DFT results

r2SCAN meta-GGA predicts that AlAu₂Sc [Fm-3m, no. 225] has a volume per atom of 18 Å3/atom.

When AlB2Mn2 (Cmmm) is measured, the volume is 9.35 Å³/atom (diffraction). HSE06 hybrid DFT predicts that AlB₂Mn₂ MAB phase [Cmmm, no. 65] (remark: doubtful) has a volume per atom of 9 Å3/atom.

r2SCAN meta-GGA gives MgSSeZn [Pmm2, no. 25] (at 2 GPa) an a-axis lattice constant of 3.939 Å, a length of lattice vector b of 3.976 Å, a unit-cell parameter c of 5.623 Å, a mass per unit volume of 3.784 g/cm³, a mean nearest-neighbour distance of 2.387 Å and a d_min(Se–first shell) of 2.430 Å.

rVV10 gives SnPb3Se2Te2 [R3m] (remark: doubtful) a directional harmonic mean hole mass ⟨1/mh*⟩⁻¹ of 0.112 m_e.

r2SCANh predicts that O₄SbY [I4₁/amd, no. 141] has a computed minimum direct energy gap of 4.150 eV.

As measured, N3SbZn2 (alloy, P63mc) has a band gap of 1.55 eV (film, 4.25 K, near-band-edge photoluminescence). HSE06 hybrid DFT gives wurtzite-derived N₃SbZn₂ a computed band-gap energy of 1.5 eV.

r2SCAN+SOC gives Au₂BaSeSiTe₃ [P1, no. 1] (+1.6% uniaxial strain along [100], other dimensions held) a computed band-gap energy of 1.1 eV.

r2SCAN meta-GGA gives BaF₆Sn [R-3m, no. 166] (-2% uniaxial strain along [11-20]) an a-axis lattice constant of 7.538 Å, a unit-cell parameter c of 7.436 Å, a mass per unit volume of 5.116 g/cm³, a mean nearest-neighbour distance of 2.066 Å, a d_min(Sn–first shell) of 1.969 Å and a longest Sn–X distance (X = first-shell neighbor) of 1.972 Å.

PET-MAD-S 1.6 (machine-learned potential) gives LuN₂V [P6₃/mmc, no. 194] an arithmetic mean of the Voigt and Reuss shear moduli of 159.2 GPa, a Young's modulus E in the Hill approximation of 387.2 GPa, an elastic stiffness coefficient c11 of 438.7 GPa, an elastic stiffness coefficient c12 of 135.3 GPa, an elastic stiffness coefficient c13 of 97.73 GPa and an elastic stiffness coefficient c33 of 509.4 GPa.

In the lab, CaO4S (Cmcm) shows a volume of 12.63 Å³/atom (diffraction). PET-OMAD-S (machine-learned potential) gives CaO₄S [Cmcm, no. 63] a volume per atom of 14 Å3/atom.

DFT (PBEsol) predicts that stannite Ag₂S₄SnZn (+1% biaxial strain in the (110) plane) has a volume per atom of 22 Å3/atom.

r2SCAN meta-GGA gives AlGaIn₂S₄ [I-42m, no. 121] a mass per unit volume of 4.034 g/cm³, a mean nearest-neighbour distance of 2.462 Å, an a-axis lattice constant of 7.876 Å, a unit-cell parameter c of 6.033 Å and an average S-site bond length (2 nearest neighbors) of 2.286 Å.